{"formula": "4H-SiC", "sg": "P6_3mc", "case": "Nb(Si)", "xc": "the study of a defect (r2SCAN, against HSE06's band edges)", "defect's formation energy in mid-gap, under the growth that favours it [eV]": 3.49, "defect's formation energy in mid-gap on its cheapest site, under the growth that favours it [eV]": 3.49}
{"formula": "BiNd3O6 (11-23)", "sg": "R-3", "xc": "DFT-r2SCAN", "surface energy [J/m2]": 0.90}
{"formula": "Ca7BaGe16O40", "sg": "C2", "xc": "DFT-HSE06", "volume [Å³/atom]": 11.6}
{"formula": "MoNa3Cl6 (0001)", "sg": "P-31c", "xc": "the study of adsorption in HSE06+D4 (starting from r2SCAN's structures)", "adsorption energy of CO by HSE06+D4 [eV]": -0.23}
{"formula": "Zr2HfN4", "sg": "Pnma", "xc": "DFT-HSE06", "formation energy [eV/atom]": -1.71}
{"formula": "Cd4SiS6", "sg": "Cc", "measured": "volume = 22.78 Å³/atom (diffraction)", "xc": "r2SCAN+rVV10", "volume [Å³/atom]": 22.9}
{"formula": "Rh48W15Sc", "sg": "Fmm2", "xc": "DFT-r2SCAN", "bulk modulus [GPa]": 305}
{"formula": "Al5Co6Ta", "sg": "Cmmm", "xc": "DFT-r2SCAN", "largest atomic moment [μB]": 0.88, "magnetisation [T]": 0.00, "size of the spin polarisation at Fermi level [%]": 0.00, "lead of parallel spins over the best other order [meV per magnetic atom]": -11}
{"formula": "WSn3O6 (001)", "sg": "C2/c", "xc": "the study of adsorption in HSE06+D4 (starting from r2SCAN's structures)", "adsorption energy of H by HSE06+D4 [eV]": 0.70}
{"formula": "Cd2Hf4O (10-1)", "sg": "C2/m", "xc": "DFT-r2SCAN", "work function [eV]": 4.15}
{"formula": "GaIn5Mg4", "sg": "P-1", "xc": "DFT-r2SCAN", "shear modulus [GPa]": 14, "Young's modulus [GPa]": 39}
{"formula": "SnHgK2Te4", "sg": "I-42m", "xc": "DFT-r2SCAN", "shear modulus [GPa]": 10, "Young's modulus [GPa]": 26}
{"formula": "InAuZr", "sg": "F-43m", "xc": "DFT-r2SCAN", "formation energy [eV/atom]": -0.61}
{"formula": "IrMo3", "sg": "Pm-3n", "xc": "revTPSS", "volume [Å³/atom]": 15.1}
{"formula": "Al3Zr3C", "sg": "Fd-3m", "case": "O(i)", "xc": "DFT-r2SCAN", "binding energy of one added O atom [eV]": 5.02, "volume that one added O atom takes up [Å³]": -0.3, "change of the cell's net moment with one O atom added [μB]": 0.00}
{"formula": "Sn2SrBr6 (201)", "sg": "C2/m", "xc": "r2SCAN+rVV10", "semilocal electron affinity [eV]": 3.90, "semilocal ionisation energy [eV]": 6.90}
{"formula": "CaCu5-type Ni5La", "measured": "volume = 14.42 Å³/atom (diffraction)", "xc": "DFT-r2SCAN", "volume [Å³/atom]": 14.0}
{"formula": "Tm3Sb", "sg": "P4_2/n", "xc": "DFT-r2SCAN", "shear modulus [GPa]": 34, "Young's modulus [GPa]": 87}
{"formula": "CdAg2GeTe2Se2", "sg": "C2", "xc": "the study of doping limits (r2SCAN+rVV10, against HSE06's band edges)", "n-type doping limit below the conduction-band bottom [eV]": 0.26, "p-type doping limit above the valence-band top [eV]": 0.21}
{"formula": "BiNi6Y12", "sg": "Im-3", "xc": "DFT-r2SCAN", "shear modulus [GPa]": 28, "Young's modulus [GPa]": 73}
{"formula": "Ti15RhPb16O48", "sg": "I4mm", "xc": "DFT-r2SCAN", "bulk modulus [GPa]": 77}
{"formula": "In36TcTe17Se18", "sg": "P3m1", "xc": "r2SCAN+rVV10", "remark": "the magnetic order is undecided", "magnetic moment [μB/atom]": 0.04}
{"formula": "Ga2BeS4", "sg": "I-42m", "xc": "DFT-r2SCAN", "electronic permittivity by r2SCAN": 5.50}
{"formula": "Nb2Y5O12", "sg": "P-1", "case": "V(O)[0]", "xc": "DFT-r2SCAN", "change of the net moment by a vacancy [μB]": 0.00}
{"formula": "Fe2Sc3Si3", "sg": "Cmcm", "xc": "DFT-r2SCAN", "elongation of the equilibrium shape": 1.13, "flatness of the equilibrium shape": 1.243, "share of the equilibrium shape on its main form of face [%]": 22, "mean surface energy of the equilibrium shape [J/m²]": 1.66, "formation energy of a 5 nm particle [eV per atom]": -0.462, "sphericity of the equilibrium shape": 0.94}
{"formula": "Hf2CN4", "sg": "P-3m1", "xc": "DFT-r2SCAN", "density [g/cm³]": 8.21, "energy above competing phases [meV/atom]": -41, "cohesive energy [eV/atom]": 6.94}
{"formula": "La4CaN4", "sg": "I4/m", "xc": "DFT-r2SCAN", "density [g/cm³]": 5.91, "energy above competing phases [meV/atom]": 33, "cohesive energy [eV/atom]": 5.43, "states at Fermi level [per eV per atom]": 0.26}
{"formula": "NiMg5Nd (001)", "sg": "Cmcm", "case": "non-spin-polarized", "xc": "DFT-PBEsol", "surface energy [J/m2]": 0.93}
{"formula": "Al9Mg3O15N", "sg": "Pm", "xc": "DFT-r2SCAN", "volume [Å³/atom]": 9.4}
{"formula": "keatite (SiO2)", "sg": "P4_32_12", "measured": "SiO2 (P42/mnm): optical gap = 8.75 eV (single crystal, 290 K, optical absorption threshold)", "xc": "DFT-HSE06", "calculated least direct gap [eV]": 7.61}
{"formula": "VZr16Pb15O48", "sg": "P1", "xc": "DFT-r2SCAN", "formation energy [eV/atom]": -2.71}
{"formula": "Ir3Ba2O9", "sg": "I23", "xc": "DFT-r2SCAN", "volume [Å³/atom]": 15.1}